| Formula | Symmetry | System | observed | Theory | Remark | Result |
|---|---|---|---|---|---|---|
| strontium zirconium gallium antimonide (SrZrGaSb) | Amm2, No. 38 | +2% uniaxial strain along [100], other dimensions held | - | PBE | - | average DOS within approximately ±0.2 eV of the Fermi level 0.667 states/eV per atom; ⟨v_F⟩ 3.351 10⁵ m/s; σ_uniaxial (tensile > 0) 1.658 GPa |
| magnesium copper oxide (Mg2Cu3O5) | Imm2, No. 44 | - | - | SevenNet-0 (machine-learned potential) | - | volume per atom 11.0 Å³ per atom |
| rock-salt GeS | Fm-3m | - | GeS (Pnma): volume 20.54 Å³/atom (diffraction) | r2SCAN | - | volume per atom 19.6 Å³ per atom |
| Ta-W-Nb compound Ta2W3Nb | Cmm2, No. 35 | - | - | PBEsol | - | average DOS within approximately ±0.2 eV of the Fermi level 0.732 states/eV per atom |
| tungsten vanadium carbide (WVC2) | Pmm2, No. 25 | - | - | PET-OMat-S (machine-learned potential) | - | volume per atom 9.9 Å³ per atom |
| SnGe3Si8 | P3m1, No. 156 | - | - | GFN1-xTB (tight binding) | - | Voigt–Reuss–Hill shear modulus 34.63 GPa; VRH-averaged elastic modulus E 90.07 GPa; elastic stiffness c11 122.2 GPa; elastic stiffness c12 50.40 GPa; elastic stiffness c13 47.16 GPa; elastic stiffness c33 144.9 GPa |
| GaB3N2P2 | Imm2, No. 44 | -0.8% biaxial strain in the (010) plane | - | MACE-MPA-0+D3(BJ) (machine-learned potential) | doubtful: it relaxed to a cell whose proportions differ from the given one's by over 8%; without LO-TO splitting | highest phonon wavenumber at q = 0 (without LO–TO splitting) 1120 cm^-1 |
| In3PAsSb | P3m1 | +3% shear strain between [1-100] and [0001] | - | PBEsol | - | mean nearest-neighbor separation 2.627 angstrom; smallest first-neighbour distance of indium 2.547 angstrom; longest In bond length in the first coordination shell 2.824 angstrom |
| AsTe | Fm-3m, No. 225 | +1.6% uniaxial strain along [111] | - | PBE | doubtful | average DOS within approximately ±0.2 eV of the Fermi level 0.573 states/eV per atom; ⟨v_F⟩ 14.24 10⁵ m/s |
| Ti-Ta-Al compound TiTaAl6 | Cmmm, No. 65 | - | - | PET-OMAD-S (machine-learned potential) | - | formation energy per atom -0.37 eV/atom |
| mercury(II) sulfate | Pmn21, No. 31 | - | formation enthalpy -704.2 kJ/mol (orthorhombic, 298 K) | PBE | - | formation energy per atom -0.99 eV/atom |
| vanadium lead sulfide (VPbS2) | P63/mmc, No. 194 | -2% biaxial strain in the (11-20) plane | - | PET-MAD-S 1.6 (machine-learned potential) | - | volume per atom 19.6 Å³ per atom |
| indium gallium phosphide (In4GaP5) | I-4m2, No. 119 | - | - | PET-OMAD-S (machine-learned potential) | - | formation energy per atom -0.23 eV/atom |
| indium sodium oxide (In3Na5O4) | P2, No. 3 | - | - | SevenNet-l3i5 (machine-learned potential) | without LO-TO splitting | highest phonon wavenumber at q = 0 (without LO–TO splitting) 558 cm^-1 |
| tungsten tantalum nitride (WTa3N2) | Imm2, No. 44 | - | - | PBEsol | doubtful: it includes the strain energy of another functional's geometry | formation energy per atom -0.83 eV/atom |
| hafnium zirconium titanium nitride (HfZrTiN3) | P3m1, No. 156 | - | - | PET-MAD-S 1.6 (machine-learned potential) | - | formation energy per atom -1.94 eV/atom |